Computed values

DFT-PBE predicts that ordered Hf0.5Ti0.5O2 (P-4m2) has a calculated minimum direct energy gap of 2.417 eV. GFN1-xTB (tight binding) gives wurtzite cuprous iodide (-0.8% uniaxial strain along [0001]) a calculated minimum direct energy gap of 2.711 eV. In experiments on unstrained CuI (F-43m), the band gap is 3.1 eV (approximate value). PBE0@PBE predicts that wurtzite GaP (P63mc) has a calculated minimum direct energy gap of 2.827 eV. Experimentally, GaP (P63mc) has a band gap of 2.19 eV (nanostructure, film, 10 K, photoluminescence excitation). PBEsol0 predicts that rock-salt magnesium sulphide (Fm-3m) has a calculated minimum direct energy gap of 5.415 eV. GFN1-xTB (tight binding) predicts that ZrSi7C8 (P3m1) has a calculated minimum direct energy gap of 1.262 eV. HSE06@PBE gives W2Mo2S7Te (P3m1) a calculated minimum direct energy gap of 1.609 eV. r2SCAN+rVV10 predicts that GeBi2Sb2I2 (R-3m) has a calculated minimum direct energy gap of 0.177 eV. PW91 gives chalcopyrite silver aluminium telluride a calculated minimum direct energy gap of 1.011 eV. In experiments on AgAlTe2 (I-42d), the band gap is 2.2 eV (chalcopyrite).